formula	symmetry	system	functional	result	experiment
CaMnF$_{5}$	C2/c	-	r2SCAN+U	capacity on filling it with Li 69 mAh/g; mean voltage of filling it with Li 3.51 V	-
ZnTeO3	Pbca	-	r2SCAN	formation energy -1.33 eV per atom	formation enthalpy -717.4 kJ/mol (crystalline)
Bi2O2IBr	P4mm	-	r2SCAN+rVV10	formation energy -1.19 eV per atom	-
LuPt$_{2}$Cd	I4/mmm	-	r2SCAN	volume 18.0 Å³ per atom	-
TbAuGe	P6$_{3}$mc	-	r2SCAN	shear modulus 50 GPa; Young's modulus 129 GPa	-
NaPaN2	I41/amd	no spin	r2SCAN	computed least direct gap 2.31 eV	-
CsRbO	C2/m	-	r2SCAN+rVV10	density 4.35 g/cm³; cohesive energy 2.62 eV/atom	-
(PHClF)(PCl$_{2}$F)	P1	-	r2SCAN+D4	computed least direct gap 4.10 eV	-
ArCsZnCl$_{3}$	P2$_{1}$	-	r2SCAN	formation energy -1.50 eV per atom	-
Lu2S3	R-3c	-	r2SCAN	formation energy -2.31 eV per atom	-
RaLaCoTiO$_{6}$	R$\bar{3}$	-	r2SCAN+U	density 7.48 g/cm³; energy above competing phases 48 meV/atom	-
RbLa$_{2}$I$_{5}$	I4/mcm	-	r2SCAN+rVV10	volume 38.0 Å³ per atom	-
Mn2Co2IrSb	P-3m1	-	r2SCAN	density 10.96 g/cm³; cohesive energy 4.48 eV/atom; states at Fermi level 0.262 per eV per atom	-
TlNbSe2	P-6m2	-	r2SCAN+rVV10	magnetic moment 0.00 μB per atom	-
K$_{2}$Pd$_{3}$S$_{4}$	Fddd	-	HSE06	computed least direct gap 2.27 eV	-
K$_{3}$Li$_{2}$Be$_{6}$F$_{17}$	R3	-	r2SCAN+rVV10	formation energy -3.38 eV per atom	-
KLiSO$_{4}$	I$\bar{4}$	-	HSE06	formation energy -1.97 eV per atom	-
MgH(BH$_{4}$)	I2$_{1}$2$_{1}$2$_{1}$	-	HSE06	computed band gap 5.14 eV	-
K$_{8}$Ge$_{3}$V$_{13}$O$_{40}$	P1	-	r2SCAN+U	volume 14.4 Å³ per atom	-
orthorhombic YMnO$_{3}$	Pnma	-	r2SCAN	volume 11.3 Å³ per atom	YMnO3 (P63cm): volume 12.49 Å³/atom (diffraction)
V2SiO4	Fd-3m	-	r2SCAN+U	spin polarisation of a current along its best direction 0.0 %; largest altermagnetic splitting 0.00 eV; mean altermagnetic splitting 0.000 eV; lead of the best altermagnetic order over the best other -7.7 meV per magnetic atom	-
Na$_{2}$AgBi	Cmcm	-	HSE06	computed least direct gap 1.02 eV	-
LiRhSi	P4/nmm	-	r2SCAN	formation energy -0.69 eV per atom	-
Na$_{2}$LiLuBi$_{2}$	P$\bar{4}$m2	-	HSE06	computed least direct gap 1.78 eV; computed band gap with spin-orbit coupling 1.26 eV	-